DFT results

## RbZnIn2P3 in P42/mmc
DFT-r2SCAN results
total magnetic moment per atom: 0.00 Bohr magnetons per atom

## Ti3MoC4 in No. 166
DFT-r2SCAN results
bulk elastic modulus: 289 GPa

## In2AlAs3 in No. 119
HSEsol results
computed energy band gap: 1.13 eV

## Bi6PoTe2 in No. 164
HSE06, intrinsic part, bands filled at 300 K results
spin Hall conductivity (HSE06): 891 ħ/e S/cm
HSE06 spin Hall conductivity with spin polarization parallel to the spin current: 108 ħ/e S/cm

## Ca2Bi2O7 in Imma
DFT-r2SCAN results
average volume per atom: 14.1 Å^3/atom

## Sr3Fe2Si3O12 in No. 230
r²SCAN+U results
bulk elastic modulus: 149 GPa

## copper thiophosphate (Cu3PS4) in No. 31
r²SCAN+rVV10 results
average volume per atom: 16.9 Å^3/atom
measured: volume 17.52 Å³/atom (diffraction)

## Zr4Nb4Ni in C2/m
linear response in r²SCAN results
electron-phonon coupling constant: 1.29

## Si3(BO3)4 in I-43d, temperature: 300
DFT-r2SCAN results
c-axis phonon thermal conductivity κ_ph at T = 300 K (Boltzmann transport equation, r²SCAN meta-GGA): 1.21 W/m-K

## L12 LiAl3(221) surface
DFT-r2SCAN results
workfunction: 3.99 eV

## antiperovskite Co3SnC in Pm-3m
DFT-r2SCAN results
total magnetic moment per atom: 0.58 Bohr magnetons per atom

## CdZn2BeTe4 in No. 115
r²SCAN+rVV10 results
density: 5.61 g/cm^3
energy above the lowest-energy combination of other phases: 29 meV/atom
E_coh per atom: 2.79 eV/atom

## Cs2AgAu in Fm-3m
r²SCAN+rVV10 results
bulk elastic modulus: 14 GPa

## BiAuS2 in C2/c
DFT-r2SCAN results
density: 7.01 g/cm^3
E_coh per atom: 3.15 eV/atom

## Th6IrS4 in No. 63
DFT-r2SCAN results
intermediate principal plasma energy normalized to the largest: 0.76
integrated solar absorptance A_sol of an optically flat surface: 38 %
daylight transmittance at a film thickness of 10 nm: 42 %
quasi-static Q_LSPR (−ε_1/ε_2) at 633 nm: 0.78
reflectivity R(λ = 633 nm): 64 %
633 nm reflectivity contrast between light polarizations: 8 points

## Ti2Nb3B2 in No. 59, spin-orbit: if heavy
r²SCAN with the coupling to phonons results
linear specific heat coefficient γ_el (r2SCAN, incl. any SOC correction): 24.98 mJ/(mol K²)